Simulation summary

[G0W0@r2SCAN (with r2SCAN's spin-orbit coupling added)] Li2ZnSiS4 in Pc: computed smallest direct gap from G0W0 with spin-orbit coupling = 5.52 eV, computed Eg,dir − Eg (G0W0+SOC) = 0.00 eV
[the study of doping limits (r2SCAN+rVV10, against HSE06's band edges)] PbSnO3 (lead metastannate) in R-3, rhombohedral: E_pin(p-type) − E_VBM = 0.78 eV
[r2SCAN, against HSE06's band edges] PbDyCuSe3 in Pnma, orthorhombic, arsenic-on-selenium substitution (remark: 4f levels left out): donor energy level below the bottom of the conduction band = 1.79 eV, depth ΔE of the deepest defect level from the closer of Ec and Ev = 0.29 eV, dopant acceptor level above the VBM = 0.29 eV
[HSE06 with spin-orbit coupling] AuAlTe2 in I-42d, tetragonal: minimum direct gap minus fundamental gap from HSE06 with spin-orbit coupling = 0.00 eV, decrease in the HSE06 bandgap on including SOC = 0.17 eV
[r2SCAN+rVV10] Ba4Pt2Se in R-3m, (0001) surface: surface energy per unit area = 0.35 J m-2
[DFT (r2SCAN)] YFe4B in P6/mmm, hexagonal: atomic volume = 13.1 A^3/atom
[DFT (r2SCAN)] alpha-osmium tetraphosphide: magnetic moment = 0.00 μ_B/atom
[r2SCAN+rVV10] PdRuSbTe3 in Pm, (110) surface: surface energy per unit area = 0.69 J m-2
[hybrid DFT (HSE06)] Cs2La2Ta3NbO14 in Cmm2: magnetic moment = 0.00 μ_B/atom
[r2SCAN+rVV10] GdIn17Se9S9 in P3m1, trigonal: atomic volume = 31.7 A^3/atom
[DFT (r2SCAN)] Pd4InGa3 in R3: formation energy per atom = -0.61 eV/atom
[DFT (r2SCAN)] CuNb2O6 (copper niobate) in Pbcn, orthorhombic: formation energy per atom = -2.41 eV/atom
[hybrid DFT (HSE06)] Bi2O2Te (bismuth oxytelluride) in I4/mmm, tetragonal: magnetic moment = 0.00 μ_B/atom
[DFT (r2SCAN)] MnFeAl2 in I4/mmm, (110) surface: work function = 4.14 eV
[DFT (r2SCAN)] Mg2Sn5Te8 in P-3m1, trigonal: formation energy per atom = -0.43 eV/atom
[vdW-DF-cx] GaSe (gallium(II) selenide) in P-3m1, trigonal: atomic volume = 24.5 A^3/atom [expt.: GaSe (P63/mmc): volume 24.13 Å³/atom (diffraction)]
[r2SCAN+rVV10] (100) TlTaF8 surface in C2/c, monoclinic (remark: from the mean of two faces 0.4 eV apart; the crystal distorts in a learned potential): semi-local DFT ionization potential (IP) = 10.34 eV, electron affinity χ from a semilocal functional = 7.21 eV
[DFT (r2SCAN)] Ti6Rh4Au3 in I4/mmm (remark: the magnetic order is undecided): magnetic moment = 0.26 μ_B/atom
[DFT (r2SCAN)] (0001) Fe6CoGe surface in R-3m, rhombohedral: work function = 4.61 eV
[DFT (r2SCAN)] Co2Si in Pnma: K0 = 237 GPa
[DFT (r2SCAN)] Zr2GaBi2Sb in P-4m2, tetragonal: K0 = 89 GPa
[r2SCAN+rVV10] GeSe (germanium monoselenide) in R-3m, rhombohedral: crystal density = 5.30 g/cm^3, cohesive energy Ec = 3.62 eV/atom [expt.: GeSe (Pnma): density 5.6 g/cm³, cohesive energy 642 kJ/mol (heats of formation)]
[DFT (r2SCAN)] Zn4O(AsO4)2 in P21/c: K0 = 107 GPa
[DFT (r2SCAN)] ZnAl3GeN5 in P1, triclinic: K0 = 200 GPa